First-principles data

We ran r2SCAN on LiBa4CeCd4P7 (space group R3m) and found that its V/N is 26.4 Å3/atom.

We ran r2SCAN on CsAu4Ga4(110) (space group I4/m) and found that its surface energy γ is 0.58 J m⁻².

When Tm3As2S3 (space group I4/mmm) is calculated with r2SCAN, the shear modulus G is 54 GPa and the tensile modulus is 134 GPa.

We ran Boltzmann equation in the hybrid HSE06 on delafossite CuRhO2 (space group R-3m) (temperature: 300) and found that its HSE06-BTE ⟨κl⟩ at 300 K is 110.99 W/(m K), its smallest eigenvalue of κ_lat (HSE06, phonon BTE, T = 300 K) is 99.98 W/(m K), its highest-to-lowest directional ratio of lattice thermal conductivity κl at 300 K obtained by solving the BTE with HSE06 is 1.17, its mean relative phonon linewidth at 300 K (BTE, HSE06) is 0.34 % and its off-diagonal share of the lattice thermal conductivity at 300 K in an HSE06 BTE calculation is 0.07 %.

We ran r2SCAN on CoAl3O6 (space group R3) and found that its theoretical density is 4.60 g/cc, its decomposition energy ΔEd (compound minus competing phases) is 24 meV atom⁻¹ and its cohesive energy (E_coh) is 6.04 eV/atom.

When BiGeAsO6 (space group P312) is calculated with r2SCAN, the electron Fröhlich coupling constant α is 1.84, the Fröhlich polaron binding energy for electrons is 111.2 meV, the Fröhlich polaron mass for electrons is 0.610 mₑ, the dimensionless Fröhlich parameter α (holes) is 2.16, the Eb of the large hole polaron is 132.2 meV and the m_pol* (large hole polaron) is 0.924 mₑ.

We ran r2SCAN on La3MgBi5 (space group P63/mcm) and found that its magnetic moment is 0.00 μB per atom.

When AgAuHg (space group I4mm) is calculated with r2SCAN+rVV10, the V/N is 18.5 Å3/atom.

When BaSnGe (space group P3m1) (temperature: 300) is calculated with Boltzmann equation in PET-MAD, on a structure that the potential relaxed and DFT didn't, the relative coherence contribution to the lattice thermal conductivity at 300 K (BTE, machine-learned potential) is 2.12 %, the fractional four-phonon scattering rate Γ4/Γ_tot of heat-carrying phonons at 300 K from the Boltzmann transport equation (BTE) using an ML interatomic potential is 9.4 %, the κ-weighted median phonon MFP (MLIP, BTE, 300 K) is 16.9 nm, the a-axis lattice thermal conductivity at 300 K (BTE, machine-learned potential) is 4.73 W/(m K), the lattice thermal conductivity along the b axis at 300 K from the Boltzmann transport equation with a machine-learning potential is 4.73 W/(m K) and the lattice thermal conductivity along the c axis at 300 K (BTE, MLIP) is 4.16 W/(m K).

We ran r2SCAN+DMFT at 600 K with no U on the anions, paramagnetic, from the conductivity under 0.5 eV on ScTiN2 (space group R-3m) (double counting: following, bands: r2scan, kelvin: 600, wavelength: 633) and found that its plasma energy ħω_p from σ1(ω) below 0.5 eV in dynamical mean-field theory is 5.54 eV.

When MoSiP4 (space group R3m) is calculated with r2SCAN, the magnetic moment is 0.00 μB per atom.

We ran r2SCAN+rVV10 on elpasolite K2NaAlH6 and found that its magnetic moment is 0.00 μB per atom.

When Sc3MgC(100) (space group Pm-3m) is calculated with r2SCAN, the surface energy γ is 1.20 J m⁻².

In experiments on CaNb2O4 (Pbcm), the volume is 12.55 Å³/atom (diffraction). When CaNb2O4 (space group Pbcm) is calculated with HSE06, the V/N is 12.5 Å3/atom.

When half-Heusler titanium cobalt antimonide(110) (space group F-43m) (no spin) is calculated with r2SCAN, the surface energy γ is 1.92 J m⁻².

We ran the bands' velocities (r2SCAN, with PBEsol's spin-orbit correction) on Ir4ZnAl3 (space group Im-3m) (spin-orbit: if heavy) and found that its ħω_p (r²SCAN) is 5.35 eV.